First-principles data

Q: What does PBE give for GeSi3C3Sn (#6) (under uniaxial strain of +1.5% in the [001] direction)?
A: The volume is 14.4 Å³/atom.

Task: estimate the rev-vdW-DF2 result for ordered W0.25Mo0.75Te2 (#187).
Answer: volume 25.4 Å³/atom

Q: What does RPBE give for MnP-type CrP (-1.5% isotropic strain within the (100) plane)?
A: The volume is 12.2 Å³/atom.
Experimentally, unstrained CrP (Pnma) has a volume of 12.47 Å³/atom (diffraction).

Q: What does PBE give for NbPb2CGe2 (#156)?
A: The volume is 22.9 Å³/atom.

Task: estimate the PBE+D3(BJ) result for BiAlO3 (R3m).
Answer: volume 11.2 Å³/atom

Task: estimate the PBE+D3 result for AgInTe2 (R3m) (+1.6% biaxial strain in the (11-20) plane).
Answer: volume 34.2 Å³/atom
Measurements on unstrained AgInTe2 (I-42d) find a volume of 33.02 Å³/atom (diffraction).

Task: estimate the GFN1-xTB (tight binding) result for In3Ga2AlP6 (#156) (-1.2% isotropic strain within the (0001) plane).
Answer: volume 23.6 Å³/atom

Task: estimate the PET-OMat-S (machine-learned potential) result for Li2Ag4PtNi (#166).
Answer: volume 15.5 Å³/atom